Calculations on PtSn$_{4}$ intermetallic [P3$_{1}$21, trigonal] with r2SCAN yield a cell volume per atom of 24 Å³/atom. Measurements on PtSn4 (Ccce) find a volume of 23.39 Å³/atom (diffraction). Calculations on YCuSeS [P3m1] with r2SCAN yield a cell volume per atom of 22 Å³/atom. Calculations on CdZn$_{3}$Ga$_{4}$Sb$_{4}$Te$_{4}$ [Cm, monoclinic] with r2SCAN+rVV10 yield a cell volume per atom of 29 Å³/atom. With r2SCAN, we obtain for Ba2MgO2I2 [I4/mmm] a cell volume per atom of 27 Å³/atom.